Simulation summary

Q: What does HISS give for wolframite-type magnesium molybdate (biaxial ε_∥ = -2.4%, (001) plane)?
A: The computed E_gap is 4.66 eV.
In the lab, unstrained MgMoO4 (C2/m) shows a band gap of 4.97 eV (single crystal, optical absorption edge).

Task: estimate the HSE06 hybrid DFT result for LaCu2AsP [I4mm].
Answer: computed E_gap 0.00 eV

Task: estimate the HSE06 hybrid DFT result for SrTaN2 [R-3m].
Answer: V/N 13.0 A^3/atom

Q: What does HSE12s+SOC give for Nb2TiSnS8 [P-1]?
A: The computed E_gap is 0.00 eV.

Task: estimate the DFT (PBEsol) result for Hg5SSe4 [I-4m2].
Answer: formation energy per atom -0.20 eV per atom

Q: What does HSE06 hybrid DFT give for MoRu2Zn [Fm-3m] (under 10 GPa)?
A: The lowest zone-center optical phonon frequency (negative if imaginary) is 164.9 cm^-1.

Task: estimate the PET-OMat-S (machine-learned potential) result for W2IrPt [Pmm2].
Answer: bulk elastic modulus 297 GPa

Task: estimate the v2-sregTM result for LiZn2GaO4 [I-42m].
Answer: hole effective mass (harmonic mean over directions) 0.799 m_0

Q: What does DFT (PBEsol) give for LaAuF6 [Fm-3m] (remark: doubtful)?
A: The electronic density of states near the Fermi level (within about 0.2 eV) is 0.854 states/eV per atom.

Task: estimate the DFT-LDA result for w-boron arsenide.
Answer: computed minimum direct energy gap 2.283 eV
When BAs (F-43m) is measured, the smallest direct gap is 4.12 eV (298 K, ellipsometry).

Task: estimate the r2SCAN meta-GGA result for TaVIn [Imma].
Answer: lowest zone-center optical phonon frequency (negative if imaginary) 43.67 cm^-1

Q: What does HSE06 hybrid DFT give for Zr3CuPd2Al3 [P-62m]?
A: The electronic density of states near the Fermi level (within about 0.2 eV) is 0.356 states/eV per atom.